1. Fe2Mn (space group P-3m1, No. 164): MEAM (force field) (remark: without LO-TO splitting) highest zone-center phonon frequency 225 cm-1
2. Ru2ClBr5 (space group Amm2): PBE+D3(BJ) volume 25.4 Å³/atom
3. GaIn2P3 (space group P3m1, No. 156): MS2 (remark: doubtful: it includes the strain energy of another functional's geometry) formation energy -0.25 eV/atom
4. ZrCl4 (space group P2/c, No. 13), +0.75% shear strain between [010] and [001]: DFT (LDA) energy relative to the unstrained cell 0.054 meV/atom, shear stress 0.087 GPa
5. ordered Sn0.5Ge0.5O (space group Cm, No. 8): PBE0@PBE calculated smallest direct gap 3.675 eV
6. Al8Cu4Lu (space group I4/mmm, No. 139), +1% biaxial strain in the (001) plane: DFT-PBE density of states within about 0.4 eV of the Fermi level 0.281 states/eV per atom, energy relative to the unstrained cell 1.876 meV/atom, mean in-plane stress, positive in tension 2.120 GPa
7. WS2, two-dimensional structure: GFN1-xTB (tight binding) lowest optical phonon at the zone centre (negative if imaginary) 308.4 cm⁻¹
8. Ca2AuAs (space group Fm-3m), +3% biaxial strain in the (110) plane: DFT-PBEsol energy relative to the unstrained cell 12.60 meV/atom, mean in-plane stress, positive in tension 2.818 GPa
9. HfTi2CN2 (space group Immm, No. 71): DFT-PBE longest distance from Ti to its first shell of neighbours 2.218 Å
10. ordered Cs0.5Rb1.5Se3 (space group Cm, No. 8): MACE-MPA-0 (machine-learned potential) (remark: doubtful: it relaxed to a cell whose proportions differ from the given one's by over 8%) volume 37.4 Å³/atom
11. LiK5S6 (space group Amm2, No. 38): DFT-PBE volume 30.1 Å³/atom
12. ordered Sn0.5Si0.5O2 (space group Cmmm, No. 65): CHGNet 0.3.0 (machine-learned potential) (remark: without LO-TO splitting) highest zone-center phonon frequency 794 cm-1
13. AgHF2 (space group R-3m): PBEsol+D3(BJ) (remark: doubtful) hole mass (harmonic mean over directions) 5.134 m_e
14. zinc blende GaAs: PBE0 calculated band gap 1.45 eV; vs lab value: band gap 1.42 eV (zincblende, 300 K, spectroscopic ellipsometry)
15. B20 RhGe: DFT-PBEsol formation energy -0.56 eV/atom; vs lab value: RhGe (Pnma): formation enthalpy -113.8 kJ/mol (direct synthesis calorimetry)
16. Al3Ga3As5Sb (space group Cm, No. 8), +1% biaxial strain in the (001) plane: mBJ mean electron effective mass 0.16 m_e
17. ZnPb3 (space group P63/mmc): revPBE volume 29.4 Å³/atom
18. Ag4Ni3 (space group I4/mmm, No. 139): DFT-PBEsol formation energy 0.16 eV/atom
19. Al2LuLaO6 (space group I-42m, No. 121), +3% biaxial strain in the (001) plane: MACE-MPA-0 (machine-learned potential) volume 11.0 Å³/atom
20. alpha-Ti (space group P63/mmc, No. 194), +1.5% uniaxial strain along [11-20]: DFT-PBEsol volume 16.7 Å³/atom; vs lab value: unstrained Ti (P63/mmc): volume 17.64 Å³/atom (diffraction)
21. η2-CuAl (space group C2/m, No. 12), -1.2% uniaxial strain along [001]: DFT (LDA) volume 13.1 Å³/atom; vs lab value: unstrained CuAl (C2/m): volume 14.03 Å³/atom (diffraction)
22. GeBi2Sb2Te7 (space group P-3m1, No. 164): rev-vdW-DF2 (remark: doubtful: the gap is so narrow that the bands may be inverted) hole mass (harmonic mean over directions) 0.053 m_e
23. Sr2CdFeO4 (space group I4/mmm), -2.4% biaxial strain in the (100) plane, other dimensions held: DFT-PBEsol density of states within about 0.2 eV of the Fermi level 0.517 states/eV per atom, spin polarisation near the Fermi level -68.21 %, largest spin moment on one atom 2.404 μB, energy relative to the unstrained cell 12.67 meV/atom, mean in-plane stress, positive in tension -5.967 GPa
24. Sn3TiTe8 (space group R-3m, No. 166): HSEsol calculated band gap 0.00 eV
25. Cu4In (space group P-6m2): DFT-PBE density of states within about 0.2 eV of the Fermi level 0.277 states/eV per atom
26. GaCuRe2 (space group P4/mmm, No. 123): DFT-PBEsol formation energy 0.44 eV/atom
27. OsNbLi2O6 (space group R3, No. 146), -2.4% biaxial strain in the (0001) plane: DFT-PBE net magnetic moment 0.24 μB/atom
28. anatase-type ZrO2, +3% biaxial strain in the (001) plane, other dimensions held: rigid-ion Morse (force field) energy relative to the unstrained cell 43.09 meV/atom, mean in-plane stress, positive in tension 14.71 GPa
29. Pd2CoNi (space group P3m1): EAM (force field) volume 13.2 Å³/atom
30. L12 SnMg3: PET-MAD-S 1.6 (machine-learned potential) longitudinal speed of sound in a polycrystal 4.810 km/s, transverse speed of sound in a polycrystal 2.821 km/s, elastic Debye temperature 331.8 K
31. ordered In0.8Ga0.2P (space group Cm, No. 8): PET-OMat-S+D3(BJ) (machine-learned potential) shear modulus (Hill average) 33.73 GPa, Young's modulus (Hill average) 86.69 GPa
32. Li2GeMoO6 (space group R-3, No. 148), at 4 GPa: rSCAN calculated smallest direct gap 2.837 eV